PET-OMat-S+D3(BJ) (machine-learned potential) run on NaSnSb (R3m, rhombohedral) finished: volume per atom = 30.5 Å^3/atom
PET-OMAD-S (machine-learned potential) run on B19 WIr finished: volume per atom = 14.7 Å^3/atom [observed: volume 14.78 Å³/atom (diffraction)]
rev-vdW-DF2 run on Sc₃CuNi₂ (P4/mmm, tetragonal) finished: volume per atom = 16.0 Å^3/atom
r²SCAN run on W2GaC (R3m) finished: volume per atom = 13.1 Å^3/atom
HSE run on AgIn₂SnBi (P3m1, trigonal) finished: volume per atom = 27.7 Å^3/atom
r²SCAN run on zinc selenide (Fm3̄m, cubic) finished: volume per atom = 18.8 Å^3/atom [observed: ZnSe (F-43m): volume 22.55 Å³/atom (diffraction)]
r²SCAN run on Zr₂VGa₃ (R3̄m, rhombohedral) finished: volume per atom = 17.1 Å^3/atom
GGA-PBEsol run on In3GaN2SbAs (Cm) finished: volume per atom = 20.8 Å^3/atom
r²SCAN run on ordered PdNi₂Zn₀.₅Cd₂.₅ (I4/mmm, tetragonal), pressurized to 6 GPa finished: volume per atom = 14.3 Å^3/atom
GFN1-xTB (tight binding) run on SnCSi₆ (P4̄2m, tetragonal) finished: volume per atom = 19.7 Å^3/atom
vdW-DF-cx run on HfTi₂S₆ (P3̄1m, trigonal) finished: volume per atom = 19.7 Å^3/atom
WC run on Al6Si5 (R-3c) finished: volume per atom = 19.1 Å^3/atom
GGA-PBEsol run on ZrV₅Ga₂N₂ (Amm2, orthorhombic) finished: volume per atom = 12.4 Å^3/atom
PET-MAD-S 1.6 (machine-learned potential) run on MgCdF4 (I41md) finished: volume per atom = 13.0 Å^3/atom
PET-MAD-S 1.6 (machine-learned potential) run on Pt6SnPb5 (R32), -1.5% biaxial strain in the (0001) plane finished: volume per atom = 21.7 Å^3/atom
r²SCAN run on In₃Al₃PSb₅ (P3m1, trigonal) finished: volume per atom = 30.6 Å^3/atom
GFN1-xTB (tight binding) run on ordered In₀.₂₅Al₀.₇₅P₀.₅As₀.₅ (R3m, rhombohedral), pressurized to 6 GPa finished: volume per atom = 21.0 Å^3/atom
HSE12s run on CaSc2Pt3 (P4/mmm) finished: volume per atom = 19.0 Å^3/atom
SCAN run on HfTiPd2Cu2Al2 (P-4m2) finished: volume per atom = 14.6 Å^3/atom
PET-OMat-S+D3(BJ) (machine-learned potential) run on RhInBr6 (C2) finished: volume per atom = 28.8 Å^3/atom
SOGGA11 run on ordered PbS₀.₂₅Se₀.₅Te₀.₂₅ (R3m, rhombohedral) finished: volume per atom = 28.9 Å^3/atom
r²SCAN run on CaZn₃Ge (P4mm, tetragonal) finished: volume per atom = 18.5 Å^3/atom
rVV10 run on SrPbCu₂O₂S₂ (P3m1, trigonal) finished: volume per atom = 18.9 Å^3/atom
OFR2 run on marcasite-type ruthenium diantimonide finished: volume per atom = 21.2 Å^3/atom [observed: volume 21.05 Å³/atom (diffraction)]